DFT results

Task: estimate the PET-OMAD-S (machine-learned potential) result for LaLuO3 (lanthanum lutetium oxide) (P3m1) (+1.5% uniaxial strain along [11-20]) (remark: doubtful: it relaxed to a cell whose proportions differ from the given one's by over 8%).
Answer: volume 14.4 Å³/atom

Task: estimate the SevenNet-0 (machine-learned potential) result for Ba6O8Sn (Fm-3m).
Answer: volume 21.5 Å³/atom

Task: estimate the rVV10 result for Nb2PdSe6 (C2/m).
Answer: volume 23.0 Å³/atom

Q: What does SevenNet-0 (machine-learned potential) give for TiNbAlC (P63mc)?
A: The volume is 14.4 Å³/atom.

Task: estimate the PBEsol result for ZrTiV3Co (R3m).
Answer: volume 14.5 Å³/atom

Q: What does HSE06 give for Nb2Rh (Fmmm)?
A: The volume is 16.3 Å³/atom.

Q: What does EAM (force field) give for MoNi3 (R-3m)?
A: The volume is 12.4 Å³/atom.
Experimentally, MoNi3 (Pmmn) has a volume of 11.90 Å³/atom (diffraction).

Q: What does HSE03 give for Sc5Co4Sn (P4/mmm) (remark: doubtful: it relaxed to a cell whose proportions differ from the given one's by over 8%)?
A: The volume is 17.8 Å³/atom.

Q: What does PET-OMat-S (machine-learned potential) give for BaC2 (barium carbide) (C2/c)?
A: The volume is 23.9 Å³/atom.

Task: estimate the PET-OMAD-S (machine-learned potential) result for GeSi3Ti4 (P2/m) (+3% uniaxial strain along [100]).
Answer: volume 14.7 Å³/atom

Q: What does PBEsol give for Mo8NbW2 (C2/m) (-1.6% biaxial strain in the (010) plane)?
A: The volume is 15.2 Å³/atom.

Task: estimate the PBEsol result for CCrTaZr (P-6m2).
Answer: volume 14.1 Å³/atom

Q: What does r²SCAN give for Mg2GeO4 (magnesium orthogermanate) (I-42d) (-3% biaxial strain in the (001) plane)?
A: The volume is 11.8 Å³/atom.
Measurements on unstrained Mg2GeO4 (Fd-3m) find a volume of 10.01 Å³/atom (diffraction).

Task: estimate the r²SCAN result for As2HgSn (Cm).
Answer: volume 28.9 Å³/atom

Task: estimate the BEEF-vdW result for Rb2NbBr6 (Fm-3m).
Answer: volume 36.2 Å³/atom

Task: estimate the r²SCAN result for AlCu7 (P2/m).
Answer: volume 11.8 Å³/atom